DFT results

Formula; Symmetry; Case; experiment; Functional; Remark; net magnetic moment μ [μB/atom]
SbCrO3; R3c, no. 161; -; -; PBEsol+SOC; -; 0.00
Hf2Mn3Fe; R-3m; -; -; optB86b-vdW; -; 0.53
Ni3Pd; I4/mmm, no. 139; -; Ni0.75Pd0.25 (alloy, Fm-3m): saturation moment per atom 0.59 μB; HSE06; -; 0.78
BaSrLaRuO6; R3, no. 146; +3% [11-20] uniaxial strain, lateral dimensions fixed; -; r²SCAN; not the ground state; 0.30
HfV2S6; P-31m, no. 162; -; -; LDA; -; 0.19
CuMn2As2O8; P-1, no. 2; -; -; r²SCAN; -; 0.85
Cu2GaFeTe4; I-4, no. 82; -; -; LDA; -; 0.41
Rh3NiGa2; P-3m1; +0.75% shear strain between [0001] and [11-20]; -; vdW-DF-cx; -; 0.15
TaIrCoAl; R3m; -; -; HISS; -; 0.00
Ba2LaRuO6; R-3, no. 148; [11-20] axis strained uniaxially by +2%; -; mTASK; not the ground state; 0.30
SrMnSn; P4/nmm, no. 129; in the BaMnSn lattice; -; r²SCAN; -; 0.00
TaIrTiAl; F-43m; -; -; PBEsol; not the ground state; 0.59
AgNi2AlO4; I-42m, no. 121; -; -; rVV10; -; 0.50
Rb2Fe3IrAs4; C222, no. 21; -; -; PBEsol; doubtful; 0.00
Mn3Pb; P63/mmc; -; -; PBEsol; -; 1.21
NiP2O6; C2/m, no. 12; -; -; HSE06; -; 0.22